compound  space group  case  functional  average volume per atom [Å³/atom]  measured
W2Ge  P-3m1  -  LDA  15.5  -
Rb2SCl4IBr  I4mm  -  PBEsol  29.3  -
HgMoN2  P63mc  -  HSE06  12.1  -
chalcopyrite magnesium silicon phosphide  -  at a pressure of 1.5 GPa  PBEsol+D3(BJ)  19.8  MgSiP2 (I-42d) at ambient pressure: volume = 20.65 Å³/atom (diffraction)
β-gallium(III) oxide  -  (010) in-plane biaxial strain of +3%  rVV10  11.6  unstrained Ga2O3 (C2/m): volume = 10.44 Å³/atom (273 K, diffraction)
KGaSn  P63/mmc  -  LDA  30.5  -
Li2Al  C2/m  -  PET-OMAD-S (machine-learned potential)  16.7  -
Tl2H2I3Br  Fmm2  -  HSE06  34.3  -
YLuH4  P4/mmm  superlattice period 1 + 1  rMS-RPBEl  11.1  -
TaRuAs  F-43m  -  PET-OMat-S (machine-learned potential)  17.8  -
aluminum monotelluride  R3m  -  rev-vdW-DF2  31.3  -
hexagonal cadmium selenide  -  (10-10) in-plane biaxial strain of +0.5%  r2SCAN  29.0  unstrained CdSe (P63mc): volume = 28.05 Å³/atom (diffraction)